As measured, Fe3O4 (Fd-3m) has a volume of 10.57 Å³/atom (293 K, diffraction). Calculations on h-iron(II,III) oxide (No. 63) with r²SCAN+U yield a volume of 10 Å3/atom. Calculations on the V-Cu-Al compound VCuAl₂ (No. 123) with r2SCAN meta-GGA yield a ρλ figure of merit along the worst transport axis of 24.1 ×10⁻¹⁶ Ω m². Calculations on the Zr-Pt-Ag compound Zr₂Pt₂Ag (No. 127) with r2SCAN meta-GGA yield a V_zz at the Zr nucleus of 6.90 ×10²¹ V/m², a η_Q(Zr) of 0.76, a modulus of the zirconium nuclear quadrupole coupling e²Qq/h of 29.4 MHz, a max. NQR freq. (Zr) of 8.09 MHz, a V_zz at the Ag nucleus of 13.1 ×10²¹ V/m² and a η_Q(Ag) of 0.00. Calculations on FeSeS (P2/m) with r²SCAN shifted to the HSE06 gap yield a calculated offset of the absorption onset above the band gap of 0.29 eV, a direct absorption onset at α = 10 μm⁻¹ of 2.01 eV, a direct absorption coefficient at 589 nm of 20 per μm and a maximum theoretical PV efficiency for a 0.5-micrometer-thick absorber (direct absorption only) of 22.7 %. Calculations on the calcium magnesium zinc oxide CaMg₆ZnO₈ (No. 123) with r2SCAN meta-GGA yield an energy separation ΔE to the next valence band of 0.04 eV. Calculations on La16Al13 (P-62m) with r2SCAN meta-GGA yield a d ln μ/d ln V of the magnetic moment μ of 9.84 and a B of 44.7 GPa. Calculations on the Ba-Mg-Pt-In compound Ba₂MgPt₄In₃ (No. 115) with r2SCAN meta-GGA yield a modulus of the magnesium nuclear quadrupole coupling e²Qq/h of 5.68 MHz and a max. NQR freq. (Mg) of 1.70 MHz. Calculations on the cesium cerium uranium selenide Cs₂CeU₂Se₆ (No. 12) with HSE06 hybrid DFT yield a calculated minimum direct energy gap of 0.66 eV.